Calculated properties

* rock-salt LiCl (space group Fm-3m), neutral Cl vacancy, 32-atom cell: PBE+D3 total spin magnetic moment of the cell 1 μB, highest spin magnetic moment among all atomic sites 0.231 μB
* HfZrPbSiO8 (space group I-4m2): DFT-PBEsol (remark: doubtful) harmonic mean of the directional hole effective masses 1.484 m₀
* MgAu2PbSn2 (space group R3m): DFT-PBEsol E_f -0.27 eV per atom
* zinc-blende CdSe (space group F-43m): DFT-r2SCAN cell volume per atom 28.9 Å³ per atom; vs lab value: CdSe (P63mc): volume 28.05 Å³/atom (diffraction)
* TiSeTe, ultrathin sheet: PET-OMat-S (machine-learned potential) average two-dimensional elastic modulus E_2D 44.79 N/m
* ordered ZnS0.6Te0.4 (space group C2): Stillinger-Weber (force field) VRH shear modulus G 34.70 GPa, Young's modulus E in the Hill approximation 92.05 GPa
* TaNbO5 (space group P1), vanadium replacing tantalum (site 3 of 3), sublattice concentration 1/6: r²SCAN+D3(BJ)-ATM theoretical largest energy gap near the Fermi level 2.776 eV, theoretical E_LUMO − E_HOMO 2.776 eV
* α-GeTe, (11-20) surface plane, film 10.5 angstroms in thickness: DFT-PBE theoretical E_g (direct) 0.675 eV
* Pt5InP (space group P4/mmm), neutral platinum vacancy (V_{Pt}) (12-fold site), 28-atom cell, μ_i = μ_i(pure element): MACE-MPA-0 (machine-learned potential) ΔE_f 0.76 eV
* HfTiC (space group Cmmm), (100) surface plane, film 3.5 angstroms in thickness: DFT-PBE vacuum work function 3.69 eV
* SbVTeSe3, sheet: DFT-PBEsol mean nearest-neighbour (NN) spacing 2.558 Å, distance between the outermost atomic planes 3.409 Å, a 3.497 Å, b lattice parameter 6.864 Å, avg. distance from Se to its 3 NNs 2.599 Å, avg. distance from Te to its 3 NNs 2.909 Å
* InC (space group P6_3/mmc), (0001) surface plane, film 7.5 angstroms in thickness: DFT-r2SCAN vacuum work function 4.48 eV
* Pd5PtGe3 (space group Amm2), (010) surface plane, film 5.8 angstroms in thickness: DFT-PBEsol surface energy σ 1.56 J m-2
* CoNb3S6 (space group P6322): RPBE (remark: doubtful: it includes the strain energy of another functional's geometry) E_f -0.89 eV per atom
* PaC2 (space group I4/mmm), (001) surface plane, film 9.1 angstroms in thickness: DFT (LDA) (remark: doubtful: it includes the strain energy of another functional's geometry) surface energy σ 1.90 J m-2
* Ti3Pt2NiGe3 (space group I-4m2), (100) surface plane, film 8.3 angstroms in thickness: DFT-PBE surface energy σ 1.93 J m-2
* BaMnGe (space group P4/nmm), (100) surface plane, film 5.9 angstroms in thickness: DFT (LDA) (remark: doubtful: this method may have relaxed the cell to another structure than the given one) total magnetic moment per atom 0.38 μ_B/atom
* Sc2InN3 (space group I4/mmm), (110) surface plane, film 6.7 angstroms in thickness: DFT-PBE conduction band minimum below the vacuum level 2.82 eV
* ordered KBa1.5Ca1.5 (space group R3m): DFT-PBE electronic density of states near the Fermi level (within about 0.4 eV) 1.467 states/eV per atom
* ordered W0.25Mo0.75STe (space group P3m1), neutral tellurium vacancy (V_{Te}) (site 3 of 4), cell size N_atoms = 36: rVV10 average displacement of first-nearest-neighbor atoms away from the defect site -0.217 Å, greatest distance moved by any host atom 0.245 Å
* Zn4S3Se (space group Cm), (010) surface, 3.8 Å film: PBE0@PBE theoretical E_g (direct) 4.909 eV
* zinc-blende ZnTe, (110) surface plane, film 6.6 angstroms in thickness: CHGNet 0.3.0 (machine-learned potential) surface energy σ 0.09 J m-2; vs lab value: surface energy 0.56 J/m² ((110) face, fracture energy, fracture experiments)
* Mo2As2O (space group R-3m), (0001) surface plane, film 18.9 angstroms in thickness: DFT-r2SCAN electronic density of states near the Fermi level (within about 0.2 eV) 0.799 states/eV per atom
* YRu3B2 (space group P6/mmm), titanium replacing yttrium (Ti_{Y}), sublattice concentration 1/6: DFT (LDA) electronic density of states near the Fermi level (within about 0.4 eV) 0.637 states/eV per atom
* Ti2NbMoN4 (space group P-3m1), tungsten replacing molybdenum (W_{Mo}), sublattice concentration 1/4: DFT-r2SCAN a 2.887 Å, lattice parameter c 11.19 Å, mean distance between the dopant and its 6 nearest neighbours 2.176 Å, relative change in volume per atom 0.066 %
* ordered Sn0.5Ge0.5Se0.5Te0.5 (space group Pmc2_1), ultrathin sheet, 3L: PBE0@PBE (remark: doubtful) conduction band minimum below the vacuum level 3.18 eV
* Na4IrO4 (space group I4/m): SevenNet-0 (machine-learned potential) cell volume per atom 14.2 Å³ per atom
* ordered Si1.5Ge0.5C (space group I-4m2): DFT-PBE electronic density of states near the Fermi level (within about 0.2 eV) 0.184 states/eV per atom
* SrZn2Cu3 (space group P6/mmm): DFT-r2SCAN electronic density of states near the Fermi level (within about 0.4 eV) 0.360 states/eV per atom, energy relative to the composition-weighted average of SrCu5 and SrZn5 in their P6/mmm forms -21.32 meV/atom
* ordered BeZn0.5Cd1.5Te3 (space group P1), neutral tellurium vacancy (V_{Te}) (site 4 of 6), cell size N_atoms = 36: DFT (LDA) theoretical largest energy gap near the Fermi level 1.563 eV, theoretical E_LUMO − E_HOMO 1.563 eV
* delafossite CuAlO2 (space group R-3m), zinc replacing copper (Zn_{Cu}), sublattice concentration 1/7: DFT-PBEsol ΔE_sub 0.63 eV
* Ti2CoCu (space group P2_1/m), (010) surface plane, film 4.5 angstroms in thickness: DFT-PBEsol (remark: doubtful: it includes the strain energy of another functional's geometry) surface energy σ 2.57 J m-2